[DFT (PBE)] Ba₂TiTaO₆ (P4/mmm, #123): E_f = -3.01 eV/atom
[PBE+D3(BJ)] Sb₂SSeTe (R3m, #160), ε_biax = -0.75% in the (0001) plane (remark: doubtful): direction-averaged hole mass mh (harmonic mean) = 0.311 m_0
[DFT (PBE)] Ba₂Sn (Pnma, #62): E_f = -0.61 eV/atom
[DFT (PBEsol)] TaW₃Si₃Ge (Pmm2, #25): density of states N(E) averaged over approximately EF ± 0.2 eV = 0.555 states/eV per atom
[rSCAN] W₄Mo (R3̄m, #166), ε_biax = -1% in the (0001) plane: computed band gap Eg = 0.00 eV
[HSE06@PBE] LiSrGaP2 (I-4m2): computed min. direct gap = 1.571 eV
[PBE+SOC] LaPbAlNbO6 (F-43m), at 5 GPa: density of states N(E) averaged over approximately EF ± 0.2 eV = 0.549 states/eV per atom
[DFT (PBE)] AsFeO₃ (R3m, #160), shear strain of +6.75% between the [11̄00] and [0001] directions: mean nearest-neighbour distance = 1.865 Å, minimum distance from O to its nearest neighbors = 1.844 Å, longest O bond length in the first coordination shell = 1.942 Å
[MACE-MPA-0 (machine-learned potential)] Ta4CoNi3Si4 (Pm) (remark: without LO-TO splitting): maximum zone-center phonon frequency (no LO-TO splitting) = 420 cm-1
[r2SCAN meta-GGA] rutile tantalum dioxide (P4₂/mnm, #136): density of states N(E) averaged over approximately EF ± 0.2 eV = 0.383 states/eV per atom
[r2SCAN meta-GGA] MoRe₃S₄Te₄ (R3m, #160) (remark: doubtful: it includes the strain energy of another functional's geometry): E_f = -0.54 eV/atom
[PET-OMAD-S (machine-learned potential)] indium (P6₃/mmc, #194): volume = 25.6 Å³/atom [measured: In (I4/mmm): volume 26.02 Å³/atom (diffraction)]
[DFT (PBEsol)] rock-salt NaBr (Fm-3m): K0 = 22 GPa [measured: bulk modulus 19.9 GPa (NaCl structure, 298 K, adiabatic)]
[MACE-MPA-0 (machine-learned potential)] bcc palladium (remark: doubtful: the cell is unstable against strain in DFT): C11 = 130.2 GPa, C12 = 148.4 GPa, C44 = 93.22 GPa
[PET-MAD-S 1.6 (machine-learned potential)] Cd2STe (P3m1), P3m1 order with 12% unlike pairs: volume = 29.9 Å³/atom
[rigid-ion Morse (force field)] ilmenite-type MgSnO3 (R-3): C44 = 53.90 GPa, ν_VRH = 0.301, isotropic aggregate VP = 6.607 km/s, speed of sound (shear waves, polycrystal) = 3.525 km/s, Debye temperature from elastic constants = 520.2 K